| Compound | Space group | Case | Method | Remark | Result | observed |
|---|---|---|---|---|---|---|
| BaTiO3 | Pm-3m, #221 | at the lattice parameters of PbTiO3 | MACE-MPA-0 (machine-learned potential) | - | aggregate compressional wave velocity V_P 7.737 km s⁻¹; transverse sound velocity v_t of the polycrystalline aggregate 4.430 km s⁻¹; Debye temperature from elastic constants 630.4 K | unstrained BaTiO3 (P4mm): longitudinal speed of sound 5.65 km/s (density 5.5 g/cm3), transverse speed of sound 3160 m/s (298 K, poled ceramic, constant D) |
| In2Al5P7 | R3m, #160 | - | PBEsol | - | cell volume per atom 21.8 Å³ per atom | - |
| PtTaRu2 | Fm-3m, #225 | - | PBEsol | - | density of states N(E) averaged over approximately E_F ± 0.2 eV 1.297 states/eV per atom; mean Fermi velocity ⟨v_F⟩ 3.038 10⁵ m/s | - |
| Na3Ag2F5 | R-3m | - | SevenNet-l3i5 (machine-learned potential) | - | ΔE_f -2.07 eV/atom | - |
| Sr2SnNbO6 | P4/mmm, #123 | - | SevenNet-l3i5 (machine-learned potential) | - | softest optical mode frequency at q = 0 (negative if unstable) -150.0 cm^-1 | - |
| Pt | Fm-3m | at 12 GPa | GFN1-xTB (tight binding) | - | cell volume per atom 16.4 Å³ per atom | Pt (Fm-3m) at ambient pressure: volume 15.08 Å³/atom (diffraction) |
| Cs2PbSnI6 | Pmc21, #26 | (001) plane strained biaxially by -0.75% | LDA | - | unit-cell edge length a 4.619 Å; lattice constant b 17.11 Å; lattice constant c 10.26 Å; crystallographic density D_x 5.545 g cm⁻³; mean nearest-neighbour (NN) spacing 3.225 Å; min. Pb–1NN distance 3.048 Å | - |
| CdHgCl4 | C2/m | - | BLYP+D3 | - | cell volume per atom 25.0 Å³ per atom | - |
| WMoO2S2 | P-6m2, #187 | pressurized to 2 GPa | vdW-DF2 | - | density of states N(E) averaged over approximately E_F ± 0.2 eV 0.169 states/eV per atom | - |
| natrite (Na2CO3) | - | +3% biaxial strain parallel to (001), zero out-of-plane strain | r2SCAN | doubtful | reciprocal of the direction-averaged inverse hole effective mass 3.384 m₀ | - |
| Zr3Mo3GaSn | R3, #146 | uniaxial strain ∥ [1-100]: +2.25% | MACE-MPA-0 (machine-learned potential) | - | ΔE vs. the undeformed cell 4.710 meV atom⁻¹; applied uniaxial stress (σ > 0 for tension) 3.650 GPa | - |
| W2GeSiO8 | Cmm2, #35 | - | SevenNet-l3i5 (machine-learned potential) | - | polycrystalline shear modulus in the Voigt-Reuss-Hill approximation 101.2 GPa; polycrystalline Young's modulus (Hill) 264.4 GPa; Hill-averaged Poisson ratio 0.306; aggregate compressional wave velocity V_P 6.807 km s⁻¹; transverse sound velocity v_t of the polycrystalline aggregate 3.601 km s⁻¹; Debye temperature from elastic constants 546.1 K | - |
| ordered Ta0.5Nb0.5P | Imm2, #44 | (100) plane strained biaxially by +1% | PBEsol | - | softest optical mode frequency at q = 0 (negative if unstable) 159.1 cm^-1 | - |
| ZnGeO3 ilmenite | - | pressurized to 4.5 GPa | r2SCAN | - | calculated minimum vertical band gap 3.358 eV | - |
| K2ZrMoO6 | P4/mmm, #123 | - | PBEsol | - | ΔE_f -2.45 eV/atom | - |
| Sb2SSeI2 | - | 2D form, under an in-plane biaxial strain of -1.5% | PET-MAD-S 1.6+D3(BJ) (machine-learned potential) | - | ΔE vs. the undeformed cell 1.307 meV atom⁻¹; average in-plane stress (tensile positive) -0.470 N/m | - |